First-principles data

* Hf1 O6 Ti1 Zr1 (Imm2): HSE06 hybrid DFT computed band gap E_g 3.23 eV
* Mo1 N2 V1 (P-6m2): DFT-LDA DOS near E_F (about ±0.2 eV) 0.515 states/eV per atom
* Al1 Co2 O4 (Fd-3m): DFT (PBEsol) largest single-site spin moment (m_max) 2.752 μB
* MoVTe2Se2 (P3m1), +1.5% biaxial strain in the (0001) plane, other dimensions held: rev-vdW-DF2 DOS near E_F (about ±0.2 eV) 0.293 states/eV per atom, spin polarization near the Fermi level -43.92 %, largest single-site spin moment (m_max) 0.803 μB, strain energy per atom 5.181 meV per atom, average of the two in-plane principal stresses (tension taken as positive) 2.371 GPa
* N4 Nb2 Ta1 Zr1 (P-6m2), uniaxial [0001] strain of +3%: r2SCAN meta-GGA average volume per atom 11.2 Å³ per atom
* Mg1 S4 Sn3 (R-3m): DFT (PBE) ρ 4.520 g/cm³, average distance from each atom to its closest neighbor 2.827 angstrom, cell parameter a 4.027 angstrom, cell length c 39.92 angstrom, ⟨d_NN⟩ (Mg site, 6-fold coordination) 2.708 angstrom
* Ge3 Hf1 Si3 W2 (I4mm): PET-OMat-S (machine-learned potential) lowest optical phonon frequency at Γ (imaginary shown as negative) 85.82 cm⁻¹
* stannite Cu2CdSiTe4 (I-42m), uniaxial [110] strain of +2.4%: DFT (PBE) computed band gap E_g 0.30 eV
* I1 P1 W1, freestanding sheet, keeping the WPBr lattice: PET-OMat-S (machine-learned potential) lowest optical phonon frequency at Γ (imaginary shown as negative) 126.0 cm⁻¹
* As1 W1 (P63mc): PET-OMat-S (machine-learned potential) formation energy per atom 0.40 eV atom⁻¹
* In1 N3 Sc1 Y1 (P3m1): PET-OMAD-S (machine-learned potential) average volume per atom 12.6 Å³ per atom
* Co1 Fe7 (Immm), +0.5% biaxial strain parallel to (001): DFT (PBEsol) longest Fe bond length in the first coordination shell 2.433 angstrom, perpendicular strain ε_⊥ along the (001) normal -0.382 %
* Ge1 Sc2 Te4 (R3m): rev-vdW-DF2 average volume per atom 28.9 Å³ per atom
* Hg2 Pb1 S1 Se2 (P-3m1): DFT (PBE) ρ 8.828 g/cm³, average distance from each atom to its closest neighbor 2.893 angstrom, cell parameter a 4.148 angstrom, cell length c 10.08 angstrom, ⟨d_NN⟩ (Hg site, 6-fold coordination) 2.873 angstrom
* hcp Ag (P63/mmc): AM05 polycrystalline P-wave velocity 3.862 km s⁻¹, transverse acoustic velocity v_T in polycrystalline form 1.820 km s⁻¹, Debye temperature from elastic wave velocities 238.5 K [experiment: Ag (Fm-3m): longitudinal speed of sound 3650 m/s (298 K), transverse speed of sound 1590 m/s (from measured elastic properties); Ag (phase not stated): Debye temperature 216 K (from elastic constants, calculated from elastic data)]
* Ge2 Hf1 Ti1 (Amm2): r2SCAN meta-GGA computed band gap E_g 0.00 eV
* PbSnSSe (Amm2), -1% uniaxial strain along [100]: GLLB-SC directionally averaged hole effective mass (harmonic mean) 0.185 m₀
* SrZrNi4P4 (C2/m), -0.5% biaxial strain in the (100) plane: DFT (PBEsol) DOS near E_F (about ±0.2 eV) 0.323 states/eV per atom, strain energy per atom 0.519 meV per atom, average of the two in-plane principal stresses (tension taken as positive) -1.303 GPa
* La1 Li3 (P4/mmm): PET-OMAD-S (machine-learned potential) formation energy per atom 0.31 eV atom⁻¹
* Co1 Nb1 Sn1 (F-43m), +1.5% biaxial strain parallel to (001): GW (G0W0@PBE) computed band gap E_g 0.85 eV
* Al1 N3 Sc2 (C2/m): r2SCAN meta-GGA cell parameter a 9.768 angstrom, lattice parameter b 4.393 angstrom, cell length c 6.178 angstrom, ρ 4.199 g/cm³, average distance from each atom to its closest neighbor 2.119 angstrom, lattice parameter β (conventional cell) 108.5 °
* Rb2PbO2 (P212121): DFT (PBEsol) average volume per atom 24.6 Å³ per atom
* β-manganese monoboride: DFT (PBE) cell parameter a 5.441 angstrom, lattice parameter b 2.981 angstrom, cell length c 4.112 angstrom, ρ 6.548 g/cm³, average distance from each atom to its closest neighbor 1.982 angstrom, minimum first-shell distance around Mn 2.162 angstrom [experiment: a = 5.56, b = 2.977, c = 4.145 Å (diffraction, on the paper's own axes), density 6.45 g/cm³ (orthorhombic)]
* anatase-type stannic oxide, +2.4% biaxial strain parallel to (001): DFT (PBE) electron effective mass m* 0.23 m₀ [experiment: unstrained SnO2 (P42/mnm): electron mass 0.3 m_e (density-of-states)]